* HfV<sub>4</sub>Ru<sub>5</sub> (space group P4/mmm): r2SCAN average volume per atom 14.1 Å³ per atom
* Sc<sub>2</sub>AgIn<sub>3</sub> (space group Pmm2): r2SCAN average volume per atom 21.9 Å³ per atom
* Rb<sub>2</sub>MnSe<sub>3</sub> (space group Cmcm): r2SCAN+rVV10 average volume per atom 30.3 Å³ per atom
* half-Heusler TmNiSb: r2SCAN average volume per atom 20.3 Å³ per atom; vs lab value: volume = 20.26 Å³/atom (diffraction)
* Sc<sub>2</sub>Ag<sub>12</sub>Al<sub>7</sub> (space group P-3): r2SCAN average volume per atom 17.2 Å³ per atom
* Cu<sub>2</sub>Fe<sub>3</sub>Sn(PO<sub>4</sub>)<sub>6</sub> (space group P1): r2SCAN+U average volume per atom 12.1 Å³ per atom
* Na<sub>3</sub>SiTe<sub>3</sub> (space group P2<sub>1</sub>/c): r2SCAN+rVV10 average volume per atom 30.4 Å³ per atom; vs lab value: volume = 30.87 Å³/atom (diffraction)
* K<sub>8</sub>At<sub>3</sub>Br<sub>4</sub> (space group C2/m): r2SCAN+rVV10 average volume per atom 43.1 Å³ per atom
* Ba<sub>2</sub>Ag<sub>2</sub>Sn (space group C2/c): r2SCAN average volume per atom 30.9 Å³ per atom
* BaYPt<sub>2</sub>Ga<sub>2</sub> (space group P-3m1): r2SCAN average volume per atom 23.2 Å³ per atom
* SrNiPtGe2 (space group I-4m2): r2SCAN average volume per atom 18.9 Å³ per atom
* KZnP<sub>3</sub>O<sub>9</sub> (space group R3): r2SCAN average volume per atom 14.9 Å³ per atom
* Ca<sub>5</sub>In<sub>4</sub>Ge (space group P4/mmm): r2SCAN average volume per atom 27.3 Å³ per atom
* SrTh<sub>2</sub>Se<sub>5</sub> (space group P2<sub>1</sub>/c): r2SCAN+rVV10 average volume per atom 27.2 Å³ per atom; vs lab value: volume = 26.64 Å³/atom (113 K, diffraction)
* SrCd<sub>2</sub>Br<sub>6</sub> (space group C2/m): r2SCAN+rVV10 average volume per atom 34.2 Å³ per atom
* Sc<sub>4</sub>CuIn<sub>3</sub> (space group P4/mmm): r2SCAN average volume per atom 21.0 Å³ per atom
* Li<sub>4</sub>NiPdGe<sub>2</sub> (space group P-4m2): r2SCAN average volume per atom 12.8 Å³ per atom
* YHf<sub>2</sub>Pd<sub>9</sub> (space group P4/mmm): r2SCAN average volume per atom 16.2 Å³ per atom
* Rb<sub>3</sub>La<sub>3</sub>HfTe<sub>8</sub> (space group R-3m): r2SCAN+rVV10 average volume per atom 41.4 Å³ per atom
* Ti<sub>3</sub>CSb (space group Cmcm): r2SCAN average volume per atom 15.3 Å³ per atom
* TiVCu<sub>4</sub>In<sub>2</sub> (space group P4/mmm): r2SCAN average volume per atom 14.9 Å³ per atom
* CaLaPtCu (space group Amm2): r2SCAN average volume per atom 24.3 Å³ per atom
* Nb<sub>2</sub>Ru<sub>3</sub>Si<sub>2</sub> (space group R3m): r2SCAN average volume per atom 15.3 Å³ per atom
* Zr<sub>3</sub>PdC (space group Cmcm): r2SCAN average volume per atom 17.7 Å³ per atom